DFT results

PbCd5S3Se3 (No. 8), neutral point defect Se(i), supercell of 36 atoms
functional: r²SCAN0
calculated largest gap near E_F: 2.664 eV
calculated energy gap between occupied and unoccupied states: 2.664 eV

MgCdZn2Te4 (No. 156)
functional: r²SCAN
calculated largest gap near E_F: 1.638 eV
calculated energy gap between occupied and unoccupied states: 1.638 eV

scheelite-type yttrium vanadate, point defect Pd(V), 1/8 substitution
functional: HSE06
calculated largest gap near E_F: 1.410 eV
calculated energy gap between occupied and unoccupied states: 1.410 eV
total spin moment m_s of the cell: 1 μ_B
largest local magnetic moment (spin contribution): 0.334 μ_B
lab value: undoped YVO4 (I41/amd): band gap = 3.5 eV (host of activated phosphor)

Ba2SrPbSe4 (No. 10), neutral point defect V(Se) (next to 3 Ba, 1 Pb and 2 Sr), supercell of 32 atoms
functional: HSE06
calculated largest gap near E_F: 1.509 eV
calculated energy gap between occupied and unoccupied states: 0.969 eV

thortveitite-type indium digermanate (No. 12)
functional: DD-RSH-CAM
calculated largest gap near E_F: 5.572 eV
calculated energy gap between occupied and unoccupied states: 5.572 eV
lab value: band gap = 4.43 eV

YRhZn4 (No. 216), neutral point defect V(Zn), supercell of 24 atoms
functional: revTPSS
calculated largest gap near E_F: 0.312 eV
calculated energy gap between occupied and unoccupied states: 0.000 eV

In2GeTe (No. 122), point defect As(Ge), 1/8 substitution
functional: HSE06
calculated largest gap near E_F: 0.233 eV
calculated energy gap between occupied and unoccupied states: 0.000 eV

Pb7SnSe3Te5 (P1), Sb substituting for Pb (site 2 of 7), 1 in 14
functional: HSE06
calculated largest gap near E_F: 0.474 eV
calculated energy gap between occupied and unoccupied states: 0.000 eV

CdTe (cadmium(II) telluride) (No. 59), point defect Al(Cd) (site 2 of 2), 1/12 substitution
functional: HSE06
calculated largest gap near E_F: 1.376 eV
calculated energy gap between occupied and unoccupied states: 0.000 eV
lab value: undoped CdTe (F-43m): band gap = 1.45 eV (298 K)

BeSe (beryllium selenide), point defect As(Se) in a sheet, dopant: As, 12.5%
functional: HSE06
calculated largest gap near E_F: 3.019 eV
calculated energy gap between occupied and unoccupied states: 0.000 eV

RbKTl2Cl4 (No. 10)
functional: DD-PBE0
calculated largest gap near E_F: 5.905 eV
calculated energy gap between occupied and unoccupied states: 5.905 eV

MgCdZnSe3 (No. 8)
functional: SOGGA11-X
calculated largest gap near E_F: 4.315 eV
calculated energy gap between occupied and unoccupied states: 4.315 eV

hexagonal lanthanum(III) oxide, point defect Er(La), 1/18 substitution
functional: HSE06
remark: doubtful
calculated largest gap near E_F: 5.305 eV
lab value: undoped La2O3 (P-3m1): band gap = 5.5 eV

MgZn5S4Se2 (No. 156), point defect Cl(Se) (next to 3 Mg and 1 Zn), 1/6 substitution
functional: vdW-DF2
calculated largest gap near E_F: 1.205 eV
calculated energy gap between occupied and unoccupied states: 0.000 eV

ordered Cd0.75Zn0.25Te (No. 6)
functional: HSE06
calculated largest gap near E_F: 1.600 eV
calculated energy gap between occupied and unoccupied states: 1.600 eV

TiPt4S10 (P-3m1)
functional: HSE06+D3(BJ)
calculated largest gap near E_F: 0.585 eV
calculated energy gap between occupied and unoccupied states: 0.585 eV

Ga5AlN5As (No. 143), neutral point defect V(N) (site 3 of 3), supercell of 36 atoms
functional: r²SCAN0
calculated largest gap near E_F: 1.403 eV
calculated energy gap between occupied and unoccupied states: 1.358 eV
total spin moment m_s of the cell: 1 μ_B
largest local magnetic moment (spin contribution): 0.142 μ_B

Mo4SSeTe6 (No. 8), neutral point defect V(Te) (site 5 of 6), supercell of 24 atoms
functional: HSE06
calculated largest gap near E_F: 0.522 eV
calculated energy gap between occupied and unoccupied states: 0.522 eV

orthorhombic strontium hafnium oxide (No. 62), point defect In(Hf), 1/8 substitution
functional: HSE06
calculated largest gap near E_F: 5.373 eV
calculated energy gap between occupied and unoccupied states: 0.000 eV
total spin moment m_s of the cell: 1 μ_B
largest local magnetic moment (spin contribution): 0.146 μ_B
lab value: SrHfO3 (Pnma): band gap = 6.1 eV (film, spectroscopic ellipsometry)

Na2LaO6I (R-3)
functional: DSH
calculated largest gap near E_F: 6.616 eV
calculated energy gap between occupied and unoccupied states: 6.616 eV

ordered In0.25Al0.75N (No. 65)
functional: LAK
calculated largest gap near E_F: 4.131 eV
calculated energy gap between occupied and unoccupied states: 4.131 eV

K5PdO2I (No. 123), point defect Ba(K) (14-fold site), 1/20 substitution
functional: HSE06
calculated largest gap near E_F: 1.506 eV
calculated energy gap between occupied and unoccupied states: 0.000 eV

ZnAt2 (No. 122), neutral point defect At(Zn), supercell of 30 atoms
functional: HSE06
calculated largest gap near E_F: 1.303 eV
calculated energy gap between occupied and unoccupied states: 1.297 eV
total spin moment m_s of the cell: 3 μ_B
largest local magnetic moment (spin contribution): 1.063 μ_B

ZrSn3S5Se3 (No. 156)
functional: r²SCAN+rVV10
calculated largest gap near E_F: 1.097 eV
calculated energy gap between occupied and unoccupied states: 1.097 eV

BiGaO3 (No. 2), neutral point defect V(Bi), supercell of 30 atoms
functional: HSE06
remark: doubtful: it relaxed to a cell whose proportions differ from the given one's by over 8%
calculated largest gap near E_F: 2.215 eV
calculated energy gap between occupied and unoccupied states: 2.215 eV
total spin moment m_s of the cell: 3 μ_B
largest local magnetic moment (spin contribution): 0.842 μ_B

Sc2SSe2 (No. 71)
functional: r²SCAN
calculated largest gap near E_F: 0.742 eV
calculated energy gap between occupied and unoccupied states: 0.742 eV

YScCu2Te4 (P2/m)
functional: PBE0
calculated largest gap near E_F: 1.436 eV
calculated energy gap between occupied and unoccupied states: 1.436 eV

MgInAlTe4 (No. 82), point defect Hf(In), 1/5 substitution
functional: HSE06
calculated largest gap near E_F: 1.452 eV
calculated energy gap between occupied and unoccupied states: 0.847 eV
total spin moment m_s of the cell: 1 μ_B
largest local magnetic moment (spin contribution): 0.618 μ_B

MgCu2SiSe3Te (No. 8), point defect Ge(Si), 1/4 substitution
functional: HSE06
calculated largest gap near E_F: 1.526 eV
calculated energy gap between occupied and unoccupied states: 1.526 eV

In3AlP2Sb2 (Cmm2)
functional: DD-r²SCANH
calculated largest gap near E_F: 0.810 eV
calculated energy gap between occupied and unoccupied states: 0.810 eV

Sr2GeO4 (strontium orthogermanate) (No. 14), point defect S(O) (site 1 of 4), 1/16 substitution
functional: DD-r²SCANH
calculated largest gap near E_F: 6.488 eV
calculated energy gap between occupied and unoccupied states: 6.488 eV

InAlB2P4 (No. 25)
functional: HSE06
calculated largest gap near E_F: 1.098 eV
calculated energy gap between occupied and unoccupied states: 1.098 eV